Calculated properties

compound	space group	case	functional	remark	result	measured
NbMnSi	P-62m	-	r²SCAN	-	V/N 14.4 A^3/atom	volume = 14.07 Å³/atom (diffraction)
GaNaS$_2$	I-42d	-	r²SCAN	-	maximum thickness-extensional electromechanical coupling k_t² 5.5 %; largest e$_{33}$ over all crystal orientations 0.51 C/m2; maximum e$_{31}$,f 1.23 C/m2; maximum energy harvesting figure of merit e$_{31}$,f²/ε 17.0 GPa; hydrostatic piezoelectric strain constant 0.0 pC/N; k²_max (thickness-shear mode) 28.7 %	-
Zr2Zn3Ga3	Fmmm	-	r²SCAN	-	lowest principal value of ρ$_e$-ph at 300 K from the r2SCAN functional 9.86 uOhm cm; r2SCAN electrical resistivity anisotropy ratio (max/min) 1.19; phonon contribution to the resistivity at 77 K (Ziman formula, r2SCAN meta-GGA) 1.56 uOhm cm; phonon-limited (1/ρ)(dρ/dT) at T = 300 K from r2SCAN 0.365 % per K; Drude relaxation time at 300 K (r2SCAN) 17.0 fs; intraband plasma energy at the r2SCAN level 5.22 eV	-
In$_2$MgSe$_4$	R-3m	-	a calculation of effective masses (r²SCAN on HSE06's structure, without spin-orbit coupling)	or more	hole effective mass in the heaviest direction 50 m0	-
LaNaO$_2$	I4$_1$/amd	-	HSE06	-	net magnetic moment μ 0.00 μ_B/atom	-
AlPd$_2$Ti$_2$	I4/mmm	-	r²SCAN+rVV10	-	net magnetic moment μ 0.00 μ_B/atom	-
KNbO$_5$Si	P4$_1$	-	r²SCAN	-	ΔE$_f$ -2.87 eV per atom	-
BeSO4	I-4	-	r²SCAN+rVV10	-	ΔE$_f$ -2.02 eV per atom	formation enthalpy = -1201 kJ/mol (powder, 298.15 K, evaluated thermochemical table)
Na$_2$PtTe$_2$	Immm	-	r²SCAN, of the electrons alone, at long wavelengths	-	birefringence δ 1.259; refr. index 2.853	-
CaZn2As2	P-3m1	-	r²SCAN+rVV10, averaged at 300 K	-	mean hole effective mass m$_h$* 0.33 m0	-
InRu$_2$Y$_2$	P4/mbm	-	PBEsol with the coupling to phonons	-	Sommerfeld coefficient 10.12 mJ/(mol K²)	-
InNaO$_3$Rb$_2$	Cmme	-	HSE06	-	V/N 19.5 A^3/atom	-
As$_4$HfMo	Cm	-	r²SCAN+rVV10	-	net magnetic moment μ 0.00 μ_B/atom	-
N$_2$PaU	P4/mmm	-	r²SCAN	-	V/N 14.9 A^3/atom	-
NaRbSe$_3$Zr	C2/c	-	r²SCAN+rVV10	-	net magnetic moment μ 0.00 μ_B/atom	-
GeHKSi	P6$_3$mc	-	r²SCAN with independent particles and r²SCAN's gap, at long wavelengths	-	Δn(ω→0) in the IPA 0.603; n(0) (IPA) 2.85	-
FOTi	P4/mmm	-	r²SCAN+U	-	maximum local magnetic moment 0.62 Bohr magnetons; magnetisation μ$_{0M}$ 0.00 T; absolute spin polarisation at the Fermi level 0.0 %; lowest energy among non-FM spin configurations, referenced to FM -94 meV per magnetic atom	-
Ba$_3$C$_3$N$_3$Rh	P6$_3$/m	-	r²SCAN	-	crystal density 4.55 g/cm3; energy relative to competing phases -94 meV per atom; cohesion energy 5.62 eV per atom	-
AlNaS$_4$Si	I222	-	r²SCAN	-	crystal density 2.09 g/cm3	-
Li$_2$O$_6$PbTe	R3	-	r²SCAN	-	net magnetic moment μ 0.00 μ_B/atom	-
CaCrB4	Cmmm	-	r²SCAN	-	maximum local magnetic moment 2.06 Bohr magnetons; magnetisation μ$_{0M}$ 0.00 T; lowest energy among non-FM spin configurations, referenced to FM -262 meV per magnetic atom	-
Ho$_2$O$_7$ScTa	Imma	(1 0 1) surface plane	r²SCAN	-	surface energy γ 1.06 J/m2	-
ClF	P2$_1$/c	-	r²SCAN+rVV10	-	ΔE$_f$ -0.49 eV per atom	-
C$_2$MoTi$_2$Zn	P-3m1	-	r²SCAN	-	ΔE$_f$ -0.58 eV per atom	-
BiDyRh$_2$	Fm-3m	-	r²SCAN	-	V/N 19.0 A^3/atom	-
MgNa$_2$S$_4$Sn	P2/m	-	r²SCAN	-	V/N 20.2 A^3/atom	-
CoHf$_3$In$_2$Zr$_3$	P-62m	-	r²SCAN	-	ΔE$_f$ -0.29 eV per atom	-
Hg$_4$Ti	Im-3m	-	PBEsol	-	net magnetic moment μ 0.40 μ_B/atom	-
Al$_3$B$_8$W	Cmmm	-	r²SCAN	-	ΔE$_f$ -0.06 eV per atom	-
Mo$_5$Si$_6$	I4/mmm	-	r²SCAN, for the best-conducting or the mean polarisation	above a zero of ε1 at 2.48 eV that is too damped to count	lowest plasmon energy (best-conducting or mean polarization) 22.81 eV	-
PrCu2Si2	I4/mmm	(102) surface	r²SCAN	-	surface energy γ 1.46 J/m2	-
CN$_2$Zn	I-42d	-	HSE06	-	V/N 13.4 A^3/atom	volume = 13.16 Å³/atom (293 K, diffraction)